compound, space group, functional, result, lab value
AsCo2NSr, Cmcm, DFT (r2SCAN), site magnetic moment (max.) 1.43 μ_B; J_s 0.00 T; unsigned degree of spin polarisation at E_F 0.0 %; energy by which FM order is favored over the best competing order -122 meV per magnetic atom, -
RbF·H2O, Pnma, r2SCAN+rVV10, density ρ 3.04 g/cc; energy relative to competing phases -25 meV per atom; atomisation energy per atom 3.68 eV atom⁻¹, -
Cl6HgRe, P-31c, r2SCAN+rVV10, ΔE_f -0.89 eV atom⁻¹, -
Au2HfIn, Fm-3m, DFT (r2SCAN), mean atomic volume 19.1 Å³ per atom, volume 17.28 Å³/atom (diffraction)